| Compound | Symmetry | Case | measured | Functional | Remark | Result |
|---|---|---|---|---|---|---|
| monoclinic zirconium titanium tin sulfide ZrTi₂SnS₈ | P2 | - | - | rev-vdW-DF2 | - | ΔHf -1.23 eV/atom |
| chalcopyrite MgSiN2 | I-42d | (110) surface, 6.5 Å film | - | GGA-PBEsol | - | E_vac − E_VBM 5.27 eV |
| InSb | Imm2 | (100) surface, 8.4 Å film | - | GGA-PBE | doubtful | average DOS within approximately ±0.2 eV of the Fermi level 0.496 states/eV per atom |
| monoclinic gallium aluminum arsenide Ga₂AlAs₃ | Cm | - | - | optB88-vdW | doubtful: it includes the strain energy of another functional's geometry | ΔHf -0.42 eV/atom |
| PbF2 | P212121 | (001) surface, 8.0 Å film | bulk PbF2 (cubic, Fm-3m): band gap = 5.0 eV | HSEsol | - | calculated lowest direct bandgap 5.943 eV |
| hexagonal hafnium manganese germanide HfMnGe | P6̄2m | (101̄0) facet, 22.6 Å slab | - | GGA-PBEsol | - | surface energy 2.45 J/m² |
| tetragonal CoNiGeSi | P4mm | (110) facet, 8.9 Å slab | - | optB88-vdW | doubtful: it includes the strain energy of another functional's geometry | surface energy 1.10 J/m² |
| tetragonal Fe-Ni compound Fe₂Ni | I4/mmm | Fe-site Cr (Cr_Fe), 10% Cr doping, -2% biaxial strain in the (001) plane | - | GGA-PBE | doubtful | average DOS within approximately ±0.4 eV of the Fermi level 0.887 states/eV per atom; spin polarization near EF -18.54 %; net spin magnetic moment per cell 22.04 μ_B; maximum spin magnetic moment on a single atom 2.446 μ_B |
| monoclinic ordered GaP₀.₂As₀.₈ | Cm | As-site Sn (Sn_As) (site 3 of 4), 1/12 substitution | - | GGA-PBEsol | - | length of lattice vector a 6.903 angstrom; length of lattice vector b 3.989 angstrom; c-axis length 16.50 angstrom; average nearest-neighbor distance at the 4-coordinate dopant site 2.562 angstrom; atomic volume change ΔΩ/Ω0 1.670 % |
| Se2S7 | P1 | - | - | PBEsol+D3 | doubtful: it includes the strain energy of another functional's geometry | ΔHf -0.10 eV/atom |
| monoclinic ordered In₀.₂Ga₀.₆Al₀.₂As | Cm | - | - | GGA-PBE | - | length of lattice vector a 7.140 angstrom; length of lattice vector b 4.124 angstrom; c-axis length 17.04 angstrom |
| monoclinic Li₂CO₃ | - | (001) facet, 8.4 Å slab | - | optB88-vdW | - | E_vac − E_VBM 6.49 eV |
| 3C-AlN | - | Al-site Cd (Cd_Al), 1/27 substitution | - | mBJ | - | net spin magnetic moment per cell 1 μ_B; maximum spin magnetic moment on a single atom 0.157 μ_B |
| hexagonal tantalum niobium nitride TaNb₂N₃ | P6̄m2 | neutral Nb on the Ta site (Nb_Ta), supercell of 24 atoms | - | GGA-PBE | - | average DOS within approximately ±0.4 eV of the Fermi level 0.111 states/eV per atom |
| orthorhombic silver bismuth iodide AgBiI₄ | Imma | - | - | GGA-PBE | - | cell volume per atom 42.4 A^3/atom |
| monoclinic niobium tungsten sulfide NbW₂S₆ | Cm | atomically thin sheet, 1L nanosheet | - | PBE+D3(BJ) | - | WF 5.76 eV |
| tantalum selenide TaSe₂ | - | Ta-site Nb (Nb_Ta) in a sheet, 1/12 substitution | - | GGA-PBEsol | - | WF 4.81 eV |
| InGaSTe | Pmn21 | (100) surface, 6.1 Å film | - | LDA | - | surface energy 0.67 J/m² |
| C15 Pt₂Y | - | neutral Y vacancy (V_Y), supercell of 24 atoms | - | LDA | - | mean outward displacement of first-shell atoms from the defect site -0.074 angstrom; largest displacement of a host atom 0.478 angstrom |
| monoclinic ordered Ta₀.₅Nb₀.₅As₀.₂₅P₀.₇₅ | Cm | - | - | PET-OMAD-S (machine-learned potential) | - | Voigt–Reuss–Hill shear modulus 96.79 GPa; Young's modulus E in the Hill approximation 247.1 GPa |
| modderite (CoAs) | - | (010) facet, 5.2 Å slab | - | r2SCAN+rVV10 | doubtful | WF 5.01 eV |
| orthorhombic ordered Al₀.₅In₀.₅P₀.₅As₀.₅ | I2₁2₁2₁ | - | - | GGA-PBEsol | - | cell volume per atom 24.4 A^3/atom |
| Na2CuF4 | P21/c | - | - | LDA | doubtful: it includes the strain energy of another functional's geometry | ΔHf -2.36 eV/atom |
| TiPt3Si3Ge | Pm | - | - | GGA-PBEsol | - | average DOS within approximately ±0.4 eV of the Fermi level 0.500 states/eV per atom |
| A15 Nb3Ge | Pm-3n | As substituting for Ge, 1 in 8 | - | rev-vdW-DF2 | doubtful | average DOS within approximately ±0.4 eV of the Fermi level 0.984 states/eV per atom |
| KLuS2 | R-3m | neutral K vacancy, 28-atom cell, from the pure elements | - | GGA-PBE | - | E_form 3.02 eV |
| trigonal In₂Ga₄Sb₃As₃ | P3m1 | neutral Ga interstitial (Gaᵢ), supercell of 36 atoms | - | GGA-PBE | - | largest displacement of a host atom 2.658 angstrom |
| niobium selenide NbSe₂ | - | atomically thin sheet | - | GGA-PBE | - | average DOS within approximately ±0.4 eV of the Fermi level 0.535 states/eV per atom |
| TeO2 | P212121 | (010) surface, 9.9 Å film | - | GGA-PBEsol | - | E_vac − E_VBM 5.61 eV |
| monoclinic NbWSe₃S | Cm | - | - | PBE+D3(BJ) | doubtful | average DOS within approximately ±0.4 eV of the Fermi level 0.481 states/eV per atom |
| clinopyroxene MgGeO₃ | - | - | volume = 10.88 Å³/atom (293 K, diffraction) | rigid-ion Morse (force field) | - | cell volume per atom 11.6 A^3/atom |
| RuRhCoAl3 | Amm2 | (010) surface, 4.1 Å film | - | GGA-PBEsol | - | WF 4.85 eV |